1. lanthanum scandium iron oxide LaSc<sub>2</sub>FeO<sub>6</sub> (R3): DFT-PBE net moment 0.50 μB/atom
2. portlandite CaH<sub>2</sub>O<sub>2</sub>, (0001) plane strained biaxially by +1.5%: r2SCAN+D4 volume 10.8 Å³/atom; vs experiment: unstrained CaH2O2 (P-3m1): volume 10.96 Å³/atom (diffraction)
3. scandium indium gallium oxide ScIn<sub>2</sub>GaO<sub>6</sub> (R3), (0001) plane strained biaxially by +2%: DFT-r2SCAN hole mass (harmonic mean over directions) 1.800 m_e
4. ordered In<sub>0.5</sub>Ga<sub>0.5</sub>P<sub>0.5</sub>As<sub>0.5</sub> (Cm), (001) plane strained biaxially by -2.25%: PET-MAD-S 1.6 (machine-learned potential) volume 23.5 Å³/atom
5. Al1 B1 N4 Y2 (Cm), under 2.5 GPa: DFT-r2SCAN hole mass (harmonic mean over directions) 1.839 m_e
6. alpha-Th, initial space group I4/mmm: r2SCAN+rVV10 volume 31.6 Å³/atom; vs experiment: volume 32.86 Å³/atom (diffraction)
7. MnCoPt6 (P4mm): vdW-DF-cx net moment 0.00 μB/atom
8. h-MgO (P6<sub>3</sub>/mmc), initial space group P63/mmc: rigid-ion Morse (force field) volume 11.3 Å³/atom; vs experiment: MgO (Fm-3m): volume 9.34 Å³/atom (296 K, diffraction)